tetragonal Mn2FeIr2CoAl2 [P-4m2, No. 115] by PET-OMat-S (machine-learned potential) → formation enthalpy -0.4 eV/atom
hexagonal ZrRuSi [P-62m, No. 189] by PET-OMAD-S (machine-learned potential) → mean atomic volume 16 Å³ per atom [experimental value: volume 15.78 Å³/atom (diffraction)]
Y3NiZn2Al3 [P-62m] by DFT-LDA → density of states within about 0.2 eV of the Fermi energy 0.707 states/eV per atom
Pb2HfSe4 [I4/mmm] by SCAN → calculated E_g 0.6 eV
rhombohedral ordered MgZr0.5Ti0.5O3 [R3, No. 146], ε_biax = +2.4% in the (11-20) plane by MVS → calculated min. direct gap 3.989 eV
tetragonal BaAgPO4 [P-421m, No. 113] by HSE → formation enthalpy -2.2 eV/atom
CH2As4 [P1] by rSCAN (remark: doubtful) → electron effective mass 0.35 m_0
rhombohedral Ga4Al3Sb4As3 [R3m, No. 160] by r²SCAN → mean atomic volume 26 Å³ per atom
Pb3CdSe4 [I4/mmm], I4/mmm order by GFN1-xTB (tight binding) → energy relative to the P4/mmm ordering -14.73 meV per atom
orthorhombic Pt5Ag3 [Amm2, No. 38], ε_biax = -0.5% in the (001) plane by EAM (force field) → strain energy 0.663 meV per atom, ⟨σ_∥⟩ (tension positive) -1.358 GPa
orthorhombic ZnPt4Ni2Pd2 [Imm2, No. 44] by r²SCAN+rVV10 (remark: doubtful: it includes the strain energy of another functional's geometry) → formation enthalpy -0.2 eV/atom
Hf3VCo4 [P4/mmm], +2% biaxial strain in the (001) plane, other dimensions held by GGA-PBEsol → mean nearest-neighbour distance 2.666 Å, distance from vanadium to the closest atom in its first coordination shell 2.583 Å, longest V–X distance (X = first-shell neighbor) 2.583 Å
Zr5Si4 [R-3m] by SG4 → density of states within about 0.2 eV of the Fermi energy 0.342 states/eV per atom
rhombohedral Cd3SnZnTe5 [R3m, No. 160] by r²SCAN (remark: doubtful: it includes the strain energy of another functional's geometry) → formation enthalpy -0.3 eV/atom
Ba3SnO5 [P-43m] by r²SCAN → electron effective mass 0.45 m_0
Ga2AlAs3 [Cmc21], Cmc21 order with 44% unlike pairs by HSE → mean atomic volume 23 Å³ per atom
tetragonal YScSe [P4/nmm, No. 129], ε_biax = +1.6% in the (001) plane by r²SCAN → ε_zz (z normal to the (001) plane) -0.934 %
HfPdNi2Si4 [Pm], +1.2% uniaxial strain along [001] by DFT-LDA → density of states within about 0.2 eV of the Fermi energy 0.445 states/eV per atom
CdSnSeTe, sheet by WC (remark: doubtful) → ionization energy 4.9 eV
tetragonal Ta4Os2NiPdSn4 [I-4, No. 82], ε_biax = -1.5% in the (001) plane by PET-OMat-S+D3(BJ) (machine-learned potential) → mean atomic volume 19 Å³ per atom
triclinic C8H8O2Te2 [P-1, No. 2], under 1.5 GPa pressure by r²SCAN+D3(BJ) → calculated E_g 0.0 eV
tetragonal Hf2Ir2Zn [P4/mbm, No. 127] by GGA-PBEsol → mean atomic volume 18 Å³ per atom
monoclinic BiAsTe3 [C2/m, No. 12] by rVV10 → formation enthalpy -0.1 eV/atom
orthorhombic TaRh2 [Pnma, No. 62] by r²SCAN → density of states within about 0.4 eV of the Fermi energy 0.572 states/eV per atom
monoclinic SiO2 [P21/c, No. 14], under biaxial strain of -3% in the (001) plane, other dimensions fixed by PBEsol0 → calculated E_g 8.3 eV [experimental value: unstrained SiO2 (phase not stated): band gap 9.0 eV (300 K)]
trigonal PdNi6Au3Sn2 [P-3m1, No. 164] by SOGGA → density of states within about 0.4 eV of the Fermi energy 0.816 states/eV per atom
orthorhombic LaZn2GaAl [Imm2, No. 44], under biaxial strain of +1% in the (001) plane, other dimensions fixed by r²SCAN → density of states within about 0.2 eV of the Fermi energy 0.285 states/eV per atom, strain energy 1.914 meV per atom, ⟨σ_∥⟩ (tension positive) 1.725 GPa
tetragonal Ti4MoIr3 [I4/mmm, No. 139], in the Hf4MoIr3 lattice by HSE → C33 237.8 GPa, C44 50.48 GPa, ν_H 0.314, isotropic aggregate V_P 3.964 km s⁻¹, S-wave velocity of the polycrystalline material 2.064 km s⁻¹, Θ_D (elastic) 265.3 K
monoclinic InB3P3As [Cm, No. 8] by r²SCAN-L (remark: doubtful: the gap is so narrow that the bands may be crossed or inverted) → calculated min. direct gap 0.384 eV
tetragonal MnFe2Ni [P4/mmm, No. 123], ε_biax = -1.6% in the (001) plane by PBEsol+DMFT → highest long-lived on-site d-electron moment in the paramagnetic (PM) phase 1.031 Bohr magnetons, maximum equal-time d-shell moment 2.134 Bohr magnetons, effective mass enhancement 2.201
Chevrel-phase Mo3S4, sheared by +3% between the [11-20] and [0001] axes by non-SCC DFTB+LJ (tight binding) (remark: doubtful: it relaxed to a cell whose proportions differ from the given one's by over 8%) → strain energy 5.656 meV per atom, shear stress component 2.810 GPa
Pb3SnS4 [C2/c], -1% uniaxial strain along [001] by HSE03 → calculated min. direct gap 0.283 eV